{"formula": "Ge2ZrO6", "sg": "Immm, No. 71", "xc": "GGA-PBE", "crystallographic density Dx [g/cm³]": 5.915, "average nearest-neighbor distance [Å]": 1.961, "cell length a [Å]": 3.945, "length of lattice vector b [Å]": 4.989, "c-axis lattice parameter [Å]": 9.483, "avg. NN distance at the Ge site (8 neighbors) [Å]": 2.145}
{"formula": "Al2PAs", "sg": "R3m, No. 160", "case": "+2.4% biaxial strain in the (0001) plane, other dimensions held", "xc": "DFT-LDA", "calculated minimum direct band gap [eV]": 1.845}
{"formula": "Sc2TiAlO6", "sg": "Fm-3m, No. 225", "xc": "SevenNet-l3i5 (machine-learned potential)", "remark": "without LO-TO splitting", "highest-frequency Γ mode without LO–TO splitting [cm⁻¹]": 885}
{"formula": "AuCu6", "sg": "R-3m, No. 166", "case": "-1.5% uniaxial strain along [0001]", "xc": "GGA-PBEsol", "remark": "doubtful", "mean transverse normal strain [%]": 0.551}
{"formula": "SnGe2SiO8", "sg": "Pmmn", "xc": "MACE-MPA-0 (machine-learned potential)", "bulk modulus K [GPa]": 211}
{"formula": "LaScBr4Cl2", "sg": "Pm, No. 6", "case": "-0.75% uniaxial strain along [001]", "xc": "DFT-LDA", "remark": "doubtful: the cell may not be fully relaxed", "hole eff. mass (directional harmonic avg.) [mₑ]": 2.583}
{"formula": "ZrAs2", "sg": "Pnma", "case": "+3% biaxial strain in the (100) plane", "xc": "PET-OMAD-S (machine-learned potential)", "strain energy per atom [meV per atom]": 21.92, "mean in-plane stress (negative in compression) [GPa]": 6.031}
{"formula": "epsilon-InSe", "sg": "P-6m2", "case": "-1.5% biaxial strain in the (0001) plane", "xc": "PET-OMAD-S+D3(BJ) (machine-learned potential)", "remark": "without LO-TO splitting", "highest-frequency Γ mode without LO–TO splitting [cm⁻¹]": 236, "measured": "unstrained InSe (P-6m2): highest zone-centre phonon 226 cm⁻¹ (Raman scattering)"}
{"formula": "NiPtCd2Al8", "sg": "P2/m, No. 10", "xc": "DFT-LDA", "DOS within ~0.4 eV of EF [states/eV per atom]": 0.311}
{"formula": "Mg4CdPdAs4", "sg": "Pm, No. 6", "xc": "GGA-PBEsol", "lowest optical phonon frequency at Γ (imaginary shown as negative) [cm⁻¹]": 40.79}
{"formula": "LiNbWO6", "sg": "R3, No. 146", "xc": "HSE06@PBE", "calculated E_gap [eV]": 4.55}
{"formula": "BaSrHfSnO6", "sg": "P4_2/mmc, No. 131", "case": "-3% biaxial strain in the (001) plane", "xc": "GGA-PBEsol", "V/N [Å³ per atom]": 13.3}
{"formula": "Ta4NbC5", "sg": "R-3m", "case": "-3% uniaxial strain along [0001], other dimensions held", "xc": "TPSS", "calculated E_gap [eV]": 0.00}
{"formula": "Mg2PCl", "sg": "R3m, No. 160", "xc": "MACE-MPA-0 (machine-learned potential)", "bulk modulus K [GPa]": 31}
{"formula": "InGaAl2O6", "sg": "R3, No. 146", "case": "+1% uniaxial strain along [0001]", "xc": "RPBE", "V/N [Å³ per atom]": 10.4}
{"formula": "SnSiO4", "sg": "C222_1, No. 20", "xc": "mBJ", "remark": "doubtful", "hole eff. mass (directional harmonic avg.) [mₑ]": 5.491}
{"formula": "LaCuOS", "sg": "P4/nmm, No. 129", "xc": "GGA-PBE", "V/N [Å³ per atom]": 17.1, "measured": "volume 17.00 Å³/atom (diffraction)"}
{"formula": "Pd2Zn", "sg": "Cmcm, No. 63", "case": "at 8 GPa", "xc": "GGA-PBEsol", "DOS within ~0.2 eV of EF [states/eV per atom]": 0.414}
{"formula": "CuBiCl4", "sg": "C2/m, No. 12", "xc": "PET-OMAD-S+D3(BJ) (machine-learned potential)", "V/N [Å³ per atom]": 23.1}
{"formula": "Ru2PtNi", "sg": "P2/m, No. 10", "case": "at 5 GPa", "xc": "GGA-PBEsol", "DOS within ~0.2 eV of EF [states/eV per atom]": 1.420, "mean Fermi speed [10⁵ m/s]": 3.181}
{"formula": "SnSi5C6", "sg": "P3m1", "case": "-4.5% biaxial strain in the (0001) plane", "xc": "PET-OMat-S (machine-learned potential)", "V/N [Å³ per atom]": 10.5}
{"formula": "Ga2CO", "sg": "P-6m2, No. 187", "xc": "GGA-PBEsol", "formation energy [eV atom⁻¹]": -0.40}
{"formula": "CoPtGeSi", "sg": "Pm", "xc": "WC", "DOS within ~0.2 eV of EF [states/eV per atom]": 0.240}
{"formula": "A15 Ta3Si", "sg": "Pm-3n, No. 223", "case": "+1.5% uniaxial strain along [110]", "xc": "GGA-PBE", "V/N [Å³ per atom]": 16.9}
{"formula": "VOBr", "case": "nanosheet, on the lattice of TiOBr", "xc": "r2SCAN meta-GGA", "CBM depth below vacuum [eV]": 5.48}
{"formula": "SbTaCl8", "sg": "Cmmm", "case": "at 1 GPa", "xc": "PBE+D3(BJ)", "cell length a [Å]": 7.185, "length of lattice vector b [Å]": 9.568, "c-axis lattice parameter [Å]": 7.445, "crystallographic density Dx [g/cm³]": 3.805, "average nearest-neighbor distance [Å]": 2.385, "shortest center-to-vertex distance in the Ta coordination polyhedron [Å]": 2.303}
{"formula": "BSb", "sg": "P6_3mc, No. 186", "xc": "AM05", "calculated minimum direct band gap [eV]": 1.437}
{"formula": "Hf2ZrSiO8", "sg": "P2, No. 3", "xc": "GGA-PBE", "avg. NN distance at the Si site (6 neighbors) [Å]": 1.848}
{"formula": "HgZn3S2Se2", "sg": "P3m1", "xc": "PET-OMAD-S (machine-learned potential)", "bulk modulus K [GPa]": 63}
{"formula": "Co4GeTi", "sg": "P-6m2, No. 187", "xc": "GGA-PBE", "V/N [Å³ per atom]": 11.8}
{"formula": "WSe3", "sg": "P4/ncc, No. 130", "xc": "GGA-PBEsol", "hole eff. mass (directional harmonic avg.) [mₑ]": 0.726}
{"formula": "MgZn4O5", "sg": "C2/m, No. 12", "case": "-1% biaxial strain in the (001) plane", "xc": "GGA-PBEsol", "remark": "without LO-TO splitting", "highest-frequency Γ mode without LO–TO splitting [cm⁻¹]": 509}